DFT results

With SevenNet-0 (machine-learned potential), we obtain for Ca4Ga2Al (R-3m, #166) (remark: without LO-TO splitting) a highest-frequency Γ mode without LO–TO splitting of 195 cm^-1. Calculations on Cd2Si2PSbAs2 (C2, #5) (+2% [010] uniaxial strain, lateral dimensions fixed) with PBEsol (remark: without LO-TO splitting) yield a highest-frequency Γ mode without LO–TO splitting of 435 cm^-1. With r2SCAN, we obtain for CaRu2GeAs (I4mm) (+1% biaxial strain in the (100) plane) a unit cell dimension c of 10.20 Å, a density ρ of 7.111 g/cm^3, a mean nearest-neighbour distance of 2.586 Å, a minimum first-shell distance around Ge of 2.420 Å, a longest Ge bond length in the first coordination shell of 2.732 Å and an out-of-plane strain normal to (100) of -0.712 %. Calculations on ScInAl2N4 (P-4m2, #115) (at a pressure of 2.5 GPa) with HSE06 yield a V/N of 12 A^3/atom. With HSE06, we obtain for A15 V3Ir (Pm-3n) (+1.5% uniaxial strain along [001]) a V/N of 13 A^3/atom. In experiments on unstrained V3Ir (Pm-3n), the volume is 13.70 Å³/atom (diffraction). Calculations on SrLa2Zn3 (P4/mmm, #123) with PET-MAD-S 1.6 (machine-learned potential) (remark: without LO-TO splitting) yield a highest-frequency Γ mode without LO–TO splitting of 121 cm^-1. With PBEsol, we obtain for K2LiSb (F-43m, #216) (remark: doubtful) a static relative permittivity of 15. With r2SCAN, we obtain for chalcopyrite AgInS2 (I-42d) a maximum zone-centre phonon frequency ω_max of the modelled cell of 323.9 cm^-1.